hexagonal Br$_2$Pb in P6$_3$mc, neutral Br on the Pb site (Br$_{\mathrm{Pb}}$), calculated in a cell of 24 atoms by HSE06@PBE => theoretical widest gap near the Fermi level 2.080 eV, theoretical gap between filled and empty levels 0.757 eV, net spin moment of the cell 3 μB, largest spin moment on one atom 0.849 μB; vs measured: undoped Br2Pb (Pnma): optical gap 3.93 eV (8 K, two-photon excitation spectroscopy)
trigonal HfSSe$_3$Sn in P3m1, Br incorporated on the Se sublattice (Br$_{\mathrm{Se}}$) (site 2 of 3), 8.33% Br substitution by PBE0 => theoretical widest gap near the Fermi level 0.863 eV, theoretical gap between filled and empty levels 0.000 eV
β-Si3N4 in P63/m, C substituting for N (site 1 of 2), 1 in 16 by DFT-PBEsol => theoretical widest gap near the Fermi level 2.571 eV, theoretical gap between filled and empty levels 0.190 eV; vs measured: undoped Si3N4 (amorphous): band gap 5.0 eV (stoichiometric)
trigonal CdMg$_2$O$_4$Zn in P3m1, neutral Zn vacancy (V$_{\mathrm{Zn}}$), calculated in a cell of 32 atoms by WC => theoretical widest gap near the Fermi level 0.956 eV, theoretical gap between filled and empty levels 0.000 eV
GaInSSe, neutral Se vacancy (V$_{\mathrm{Se}}$) in a sheet, calculated in a cell of 36 atoms by DFT-r2SCAN => theoretical widest gap near the Fermi level 0.958 eV, theoretical gap between filled and empty levels 0.958 eV
rhombohedral InN$_4$ScY$_2$ in R3m by AM05 => theoretical widest gap near the Fermi level 0.747 eV, theoretical gap between filled and empty levels 0.747 eV
rhombohedral Li$_2$NbO$_6$Ta in R3, neutral Nb vacancy (V$_{\mathrm{Nb}}$), calculated in a cell of 40 atoms by DFT-r2SCAN => theoretical widest gap near the Fermi level 1.790 eV, theoretical gap between filled and empty levels 0.000 eV
trigonal LaO$_3$Y in P3m1 by DFT-PBEsol => theoretical widest gap near the Fermi level 3.431 eV, theoretical gap between filled and empty levels 3.431 eV
NaBiTe2 in R-3m by DFT-HSE06 => theoretical widest gap near the Fermi level 1.749 eV, theoretical gap between filled and empty levels 1.749 eV
AlGaIn2O6 in P-6m2, neutral Ga on the In site, 30-atom host supercell by PBE+D3(BJ) => theoretical widest gap near the Fermi level 1.755 eV, theoretical gap between filled and empty levels 1.755 eV
Hf$_4$S$_{10}$Zr, As incorporated on the S sublattice (As$_{\mathrm{S}}$) (site 3 of 3) in a sheet, 10% As substitution by TPSS => theoretical widest gap near the Fermi level 0.670 eV, theoretical gap between filled and empty levels 0.000 eV
trigonal Mg$_2$Sb$_2$Sr in P$\bar{3}$m1, Cd incorporated on the Mg sublattice (Cd$_{\mathrm{Mg}}$), 1-in-12 replacement by DFT-r2SCAN => theoretical widest gap near the Fermi level 1.270 eV, theoretical gap between filled and empty levels 1.270 eV